With RPBE, we obtain for Cr2SiO4 [Fddd] a spin moment of chromium of 2.77 Bohr magnetons.

Calculations on Cr2AlC MAX phase [P63/mmc] with BEEF-vdW yield a spin moment of chromium of 0.74 Bohr magnetons and a spin moment of carbon of 0.04 Bohr magnetons.

With PBE0, we obtain for 1T-CrTe2 [P-3m1] a spin moment of chromium of 3.26 Bohr magnetons.

Calculations on PdCrO2 [R-3m] with LAK yield a spin moment of chromium of 2.42 Bohr magnetons. Experiment gives PdCrO2 (R-3m) an ordered moment of 2.2 μB (delafossite, single crystal, for Cr, 2 K, single-crystal neutron diffraction).

With HSE06 hybrid DFT, we obtain for Cr5Ge3 [I4/mcm] a spin moment of chromium of 3.57 Bohr magnetons.

With r2SCANh, we obtain for orthorhombic SmCrO3 (remark: 4f moments left out) a spin moment of chromium of 2.38 Bohr magnetons.

With vdW-DF2, we obtain for CrS [C2/c] a spin moment of chromium of 3.26 Bohr magnetons. Experiment gives CrS (C2/c) an ordered moment of 3.4 μB (for Cr, 77 K).

Calculations on Cr23C6 [Fm-3m] with optB88-vdW yield a spin moment of chromium of 0.00 Bohr magnetons.

Calculations on Cr3Si [Pm-3n] with rVV10 yield a spin moment of chromium of 0.00 Bohr magnetons.

Calculations on LiCrGe2O6 pyroxene with r2SCANh yield a spin moment of chromium of 2.39 Bohr magnetons. In experiments on LiCrGe2O6 (P21/c), the ordered moment is 2.33 μB (monoclinic pyroxene, low-temperature, powder, for Cr, neutron diffraction).

With r2SCAN with its own U and V, we obtain for CdCr2S4 thiospinel (r²SCAN-relaxed geometry) a spin moment of chromium of 3.08 Bohr magnetons. Experimentally, it has an ordered moment of 3 μB (normal cubic spinel, single crystal, for Cr, 2 K, SQUID magnetometry).

With r2SCAN0, we obtain for cubic Laves phase ZrCr2 a spin moment of chromium of 3.69 Bohr magnetons.

Calculations on rock-salt CrN [Fm-3m] with vdW-DF2 yield a spin moment of chromium of 2.20 Bohr magnetons. Experimentally, CrN (Fm-3m) has an ordered moment of 2.4 μB (for Cr, in the orthorhombic phase below the Néel point, by neutron diffraction).

With B3LYP, we obtain for zircon-type YCrO4 a spin moment of chromium of 0.76 Bohr magnetons.

Calculations on orthorhombic CrAs with revPBE yield a spin moment of chromium of 2.45 Bohr magnetons and a spin moment of arsenic of 0.08 Bohr magnetons. In experiments on it, the ordered moment is 1.7 μB (orthorhombic MnP-type, powder, for Cr, neutron diffraction).

Calculations on CrBr3 [R-3] with vdW-DF3-opt2 yield a spin moment of chromium of 2.78 Bohr magnetons. When it is measured, the ordered moment is 2.83 μB (rhombohedral BiI3 type, for Cr, polarized neutron diffraction).

Calculations on spinel ZnCr2S4 [Fd-3m] with rVV10 yield a spin moment of chromium of 2.59 Bohr magnetons.

Calculations on marcasite CrSb2 with HSE06 hybrid DFT yield a spin moment of chromium of 3.45 Bohr magnetons. Experiment gives it an ordered moment of 1.94 μB (marcasite/loellingite type, for Cr, 4 K, neutron diffraction).

With PBE+D3, we obtain for Cr2GeC MAX phase a spin moment of chromium of 0.65 Bohr magnetons.

With r2SCANh, we obtain for hcp CrH a spin moment of chromium of 2.95 Bohr magnetons.

With vdW-DF-cx, we obtain for Ca3Cr2Si3O12 [Ia-3d] a spin moment of chromium of 2.39 Bohr magnetons.

Calculations on spinel ZnCr2O4 with B3LYP yield a spin moment of chromium of 2.46 Bohr magnetons.

With B3LYP, we obtain for HgCr2Se4 [Fd-3m] a spin moment of chromium of 3.03 Bohr magnetons. When it is measured, the ordered moment is 3 μB (for Cr, 2 K, saturation magnetization per Cr ion).

Calculations on pseudo-hollandite TlCr5Se8 with rev-vdW-DF2 yield a spin moment of chromium of 2.67 Bohr magnetons.